First-principles data

Formula	Space group	System	Functional	Result	experiment
Au2AgZn	R-3m	on the lattice of Au2AgAl	BEEF-vdW	density of states within about 0.2 eV of the Fermi energy 0.314 states/eV per atom; average Fermi velocity 10.24 10⁵ m/s	-
Ta2TiC3	Immm	-	DFT-PBEsol	density of states within about 0.2 eV of the Fermi energy 0.300 states/eV per atom; ħω_p (directional average) 6.700 eV; direction-averaged ρλ 8.693 10⁻¹⁶ Ω m²	-
Mo₃N₂	R3̄c	-	DFT-PBEsol	density of states within about 0.2 eV of the Fermi energy 0.553 states/eV per atom; arithmetic mean of the Voigt and Reuss shear moduli 158.9 GPa; E_VRH 412.4 GPa; elastic stiffness c11 561.5 GPa; elastic stiffness c12 204.0 GPa; elastic stiffness c13 249.0 GPa	-
Ga₂V₂Y	I4/mmm	at p = 10 GPa	DFT (LDA)	density of states within about 0.2 eV of the Fermi energy 0.935 states/eV per atom	-
FeSiY	P4/nmm	-	DFT-HSE06	density of states within about 0.2 eV of the Fermi energy 0.554 states/eV per atom	-
W2Mo2Al3Pt	Cmm2	-	HISS+SOC	density of states within about 0.2 eV of the Fermi energy 0.370 states/eV per atom	-
AlAuCuHf	F4̄3m	-	DFT-PBEsol	density of states within about 0.2 eV of the Fermi energy 0.320 states/eV per atom; average Fermi velocity 7.177 10⁵ m/s; arithmetic mean of the Voigt and Reuss shear moduli 31.00 GPa; E_VRH 87.12 GPa; elastic stiffness c11 173.7 GPa; elastic stiffness c12 143.2 GPa	-
Mo₂Nb₂W	I4/mmm	-	LAK	density of states within about 0.2 eV of the Fermi energy 0.544 states/eV per atom	-
Ge₂Si₂TiZr	F222	-	DFT-HSE06	density of states within about 0.2 eV of the Fermi energy 0.298 states/eV per atom	-
AlGa₂Sr₂	Immm	-	DFT-PBEsol	density of states within about 0.2 eV of the Fermi energy 0.699 states/eV per atom; arithmetic mean of the Voigt and Reuss shear moduli 20.80 GPa; E_VRH 52.66 GPa; ħω_p (directional average) 3.710 eV; direction-averaged ρλ 18.39 10⁻¹⁶ Ω m²; Voigt-Reuss-Hill Poisson ratio ν_VRH 0.266	-
AlMg₂Zn₃	R3̄m	(0001) in-plane biaxial strain of -1.6%	DFT-HSE06	density of states within about 0.2 eV of the Fermi energy 0.254 states/eV per atom; mean in-plane stress σ∥ (positive = tensile) -1.740 GPa	-
AlTi₄W₃	Pmmm	-	DFT-PBEsol	density of states within about 0.2 eV of the Fermi energy 1.052 states/eV per atom; arithmetic mean of the Voigt and Reuss shear moduli 61.86 GPa; E_VRH 166.3 GPa; Voigt-Reuss-Hill Poisson ratio ν_VRH 0.344; polycrystalline longitudinal sound velocity 5.043 km/s; transverse sound velocity vt of the polycrystalline aggregate 2.457 km/s	-
D022 Pd₃Ta	I4/mmm	(001) in-plane biaxial strain of +1.5%	revTPSS	density of states within about 0.2 eV of the Fermi energy 0.366 states/eV per atom; average Fermi velocity 5.234 10⁵ m/s; energy relative to the unstrained structure 6.910 meV atom⁻¹; mean in-plane stress σ∥ (positive = tensile) 4.762 GPa	-
In₃Zr	I4/mmm	(001) in-plane biaxial strain of +2.4%	DFT-HSE06	density of states within about 0.2 eV of the Fermi energy 0.345 states/eV per atom; average Fermi velocity 6.920 10⁵ m/s; energy relative to the unstrained structure 14.53 meV atom⁻¹; mean in-plane stress σ∥ (positive = tensile) 4.206 GPa	-
MoNV₂	C2/m	-	HISS	density of states within about 0.2 eV of the Fermi energy 0.452 states/eV per atom; average Fermi velocity 5.611 10⁵ m/s	-
CuGaLa	C2/m	-	MS0	density of states within about 0.2 eV of the Fermi energy 0.682 states/eV per atom	-
BIn₃N₄	P4̄3m	at p = 6 GPa	DFT (LDA)	density of states within about 0.2 eV of the Fermi energy 0.029 states/eV per atom	-
B₄InScZr₂	Cmmm	-	DFT-r2SCAN	density of states within about 0.2 eV of the Fermi energy 0.628 states/eV per atom	-
Ga₂SiSnSr₃	Imm2	shear strain of +2.25% between the [001] and [100] directions	DFT-HSE06	density of states within about 0.2 eV of the Fermi energy 0.249 states/eV per atom; energy relative to the unstrained structure 1.399 meV atom⁻¹; shear stress component 0.682 GPa	-
Cu₃Ti	P4/mmm	-	DFT-PBEsol	density of states within about 0.2 eV of the Fermi energy 0.720 states/eV per atom; average Fermi velocity 4.183 10⁵ m/s	-
Heusler InMnPd₂	-	at p = 2.5 GPa	DFT (LDA)	density of states within about 0.2 eV of the Fermi energy 0.486 states/eV per atom; average Fermi velocity 6.454 10⁵ m/s; near-EF spin polarization -24.81 %; largest local magnetic moment (spin contribution) 3.764 μB	InMnPd2 (Fm-3m) at ambient pressure: ordered moment 4.3 μB (powder, for Mn, neutron diffraction)
α-zirconium monosilicide	Pnma	-	DFT-r2SCAN	density of states within about 0.2 eV of the Fermi energy 0.237 states/eV per atom; arithmetic mean of the Voigt and Reuss shear moduli 99.15 GPa; E_VRH 243.5 GPa; energy relative to the Cmcm phase -1.02 meV atom⁻¹; Voigt-Reuss-Hill Poisson ratio ν_VRH 0.228; polycrystalline longitudinal sound velocity 7.081 km/s	-
HgSnSr	P6₃mc	-	DFT-r2SCAN	density of states within about 0.2 eV of the Fermi energy 0.134 states/eV per atom	-
WMo4C5	P-6m2	-	HISS	density of states within about 0.2 eV of the Fermi energy 0.127 states/eV per atom	-
Co₂Ru₃Ta	P6̄m2	-	rMS-RPBEl	density of states within about 0.2 eV of the Fermi energy 1.005 states/eV per atom; near-EF spin polarization 13.44 %; largest local magnetic moment (spin contribution) 1.321 μB	-
NiPt₂Zn	P4/mmm	keeping the NiCu₂Zn lattice	DFT (LDA)	density of states within about 0.2 eV of the Fermi energy 0.933 states/eV per atom; largest local magnetic moment (spin contribution) 0.000 μB	-
Mg2YAu2	I4/mmm	-	MS0	density of states within about 0.2 eV of the Fermi energy 0.494 states/eV per atom	-
SnZr₃	Pm3̄m	-	MS2	density of states within about 0.2 eV of the Fermi energy 1.207 states/eV per atom; average Fermi velocity 3.049 10⁵ m/s	-
CNNb₂Zr₂	P2/m	-	DFT-HSE06	density of states within about 0.2 eV of the Fermi energy 0.306 states/eV per atom	-
F₄Tl₂V	I4/mmm	(001) in-plane biaxial strain of +0.8%	DFT-r2SCAN	density of states within about 0.2 eV of the Fermi energy 0.170 states/eV per atom; near-EF spin polarization 87.34 %; largest local magnetic moment (spin contribution) 2.376 μB; energy relative to the unstrained structure 0.605 meV atom⁻¹; mean in-plane stress σ∥ (positive = tensile) 0.810 GPa	-
Ni₄SbZn	C2/m	-	DFT-HSE06	density of states within about 0.2 eV of the Fermi energy 0.407 states/eV per atom	-
C₃Hf₂NNb₂	Pmmm	-	DFT-PBEsol	density of states within about 0.2 eV of the Fermi energy 0.245 states/eV per atom; arithmetic mean of the Voigt and Reuss shear moduli 194.5 GPa; E_VRH 474.8 GPa; Voigt-Reuss-Hill Poisson ratio ν_VRH 0.220; polycrystalline longitudinal sound velocity 7.105 km/s; transverse sound velocity vt of the polycrystalline aggregate 4.255 km/s	-